Computed values

* Ga$_2$LuNi$_3$ (No. 189): GGA-PBE atomic volume 15 A^3/atom
* Ba$_2$BiNbO$_6$ (No. 38): GGA-PBE atomic volume 18 A^3/atom
* WSSe (P-6m2), P-6m2 order with 30% unlike pairs: PBE+D3(BJ) atomic volume 19 A^3/atom
* O$_6$Se$_2$TiZr$_3$ (No. 6): GGA-PBE atomic volume 15 A^3/atom
* BLiTe$_2$ (No. 160): GGA-PBE atomic volume 24 A^3/atom
* GeO$_8$Ti$_3$ (No. 156), (11$\bar{2}$0) plane strained biaxially by +2%: optB88-vdW atomic volume 24 A^3/atom
* Al$_2$InN$_5$Sc$_2$ (No. 71), at p = 4.5 GPa: SevenNet-l3i5 (machine-learned potential) atomic volume 11 A^3/atom
* layered hexagonal AlN, initially P63/mmc: PW91 atomic volume 10 A^3/atom [experimental value: AlN (P63mc): volume 10.43 Å³/atom (diffraction)]